DFT results

formula & symmetry & system & measured & functional & remark & result \\
\hline
GaAl4Sb5 & Imm2 & (010) surface, 10.9 Å film & - & LDA & - & electron affinity 4.4 eV \\
ordered HfSi$_{0.5}$Ge$_{0.5}$O$_4$ & P-4m2 & - & - & r²SCAN0 & - & calculated band gap 7.3 eV \\
Si$_2$Sr & P-3m1 & - & - & PBE & - & density of states within about 0.2 eV of the Fermi level 0.223 states/eV per atom; mean Fermi velocity 6.237 10⁵ m/s \\
BaMg2Bi2 & P-3m1 & In substituting for Mg, under +1.5% of biaxial strain in the (0001) plane, 8.33% In & - & PBE & - & calculated gap between filled and empty levels 0.000 eV \\
B2 CoFe & Pm-3m & (110) surface, 12.1 Å film & - & PBE & - & surface energy 2.3 J/m² \\
Al$_4$Ni$_3$ & P-1 & neutral antisite nickel on the aluminum sublattice ($\mathrm{Ni_{Al}}$) (site 2 of 2), 35-atom cell & - & PBE & - & density of states within about 0.4 eV of the Fermi level 0.558 states/eV per atom \\
cubic perovskite O$_3$SnSr & - & - & - & PET-OMat-S (machine-learned potential) & - & bulk modulus 142 GPa \\
C$_2$NTa$_6$ & P312 & oxygen substituting for carbon ($\mathrm{O_{C}}$) (site 1 of 2), 1 in 6 & - & r2SCAN & - & lattice constant a 5.341 Å; lattice constant c 4.941 Å; mean distance from the doped site to its 6 nearest neighbours 2.196 Å; change in volume per atom -0.302 % \\
ordered Ta$_{0.25}$Nb$_{0.75}$P & C2 & - & - & PBE & - & energy of mixing from NbP and TaP in the I41md structure -0.500 meV/atom \\
AlInNSb & P3m1 & - & - & PBE & - & density of states within about 0.4 eV of the Fermi level 0.226 states/eV per atom \\
anti-CdCl2-type Cs$_2$O & - & (11-20) surface plane, 6.2 Å film & Cs2O (R-3m): electron affinity = 0.6 eV & HSEsol & - & electron affinity 1.2 eV \\
GeSiZr & F222 & (110) surface plane, 8.9 Å film & - & PBEsol & - & work function 4.0 eV \\
In2Ga4N3As3 & P3m1 & neutral Ga vacancy (site 4 of 4), 36-atom cell, from the pure elements & - & MACE-MPA-0 (machine-learned potential) & - & defect formation energy 1.9 eV \\
AlGaO$_3$ & R3c & (11-20) surface plane, 9.9 Å film & AlGaO3 (alloy, R-3c): band gap = 6.45 eV (film, XPS energy-loss onset) & HSE06@PBE & - & calculated band gap 3.8 eV \\
rock salt CV & - & (001) surface plane, 4.1 Å film & - & LDA & - & density of states within about 0.2 eV of the Fermi level 0.517 states/eV per atom \\
ordered In$_{0.5}$Ga$_{0.5}$Sb & P3m1 & (11-20) surface plane, 6.8 Å film & - & PBEsol+D3 & - & electron affinity 4.4 eV \\
rock salt InN & - & (110) surface plane, 9.8 Å film & - & optB86b-vdW & - & density of states within about 0.2 eV of the Fermi level 0.149 states/eV per atom \\
L21 FeRu$_2$Sn & - & (110) surface plane, 8.7 Å film & - & PBEsol & - & surface energy 2.1 J/m² \\
ordered In$_{0.5}$Al$_{1.5}$NP & Pm & - & - & PBE & - & calculated band gap 0.0 eV \\
PdRh & P4/mmm & - & - & PBEsol & - & calculated band gap 0.0 eV \\
β-LiPb & Pm-3m & (110) surface, 7.4 Å film & - & PBE & - & work function 3.9 eV \\
B1 FNa & - & (001) surface plane, 4.7 Å film & - & HSE06@PBE & - & ionization potential 8.6 eV \\
C$_2$CrNb & - & thin (11-20)-oriented layer, about 7 Å thick (on the ordered crystal's own axes) & - & PBE & doubtful & work function 3.8 eV \\
O$_2$Si & I4$_1$/amd & (100) surface plane, 5.3 Å film & bulk O2Si (P42/mnm): optical gap = 8.75 eV (single crystal, 290 K, optical absorption threshold) & PBEsol & - & calculated smallest direct gap 4.102 eV \\
ordered Hf$_{0.5}$Zr$_{0.5}$Se$_2$ & P-3m1 & neutral selenium vacancy defect ($\mathrm{Vac_{Se}}$) (site 1 of 4), 36-atom cell, from the pure elements & - & SevenNet-0+D3(BJ) (machine-learned potential) & - & defect formation energy 2.8 eV \\
AlRu & P2$_1$3 & (001) surface plane, 9.5 Å film & - & PBEsol & doubtful: it includes the strain energy of another functional's geometry & surface energy 2.5 J/m² \\
GaIn$_2$O$_6$Sc & R3 & neutral gallium self-interstitial ($\mathrm{Ga_{i}}$), 40-atom cell, from the pure elements & - & r2SCAN & doubtful: it includes the strain energy of another functional's geometry & defect formation energy 5.0 eV \\
beta-GaSe & - & 2D sheet, 4 layers & GaSe (P-6m2): ionisation energy = 5.4 eV (ultraviolet photoemission in ultrahigh vacuum) & HSE06 & - & ionization potential 5.7 eV \\
rock salt NiO & - & (001) surface plane, 8.2 Å film & NiO (Fm-3m): work function = 6.3 eV (photoemission spectroscopy) & PBEsol+U & doubtful & work function 4.1 eV \\
ordered Cd$_{0.5}$Hg$_{0.5}$Se$_{0.25}$Te$_{0.75}$ & R3m & neutral cadmium vacancy defect ($\mathrm{Vac_{Cd}}$) (next to 4 Te), 32-atom cell, from the pure elements & - & r2SCAN & - & defect formation energy 2.6 eV \\
Tl3SiF7 & P4/mbm & - & - & LDA & - & calculated band gap 3.4 eV \\
AlGa$_3$In$_2$Sb$_6$ & P3m1 & sulfur substituting for antimony ($\mathrm{S_{Sb}}$) (site 6 of 6), 1 in 18 & - & r2SCAN & - & lattice constant a 4.455 Å; lattice constant c 21.56 Å; mean distance from the doped site to its 4 nearest neighbours 2.583 Å; change in volume per atom -0.479 % \\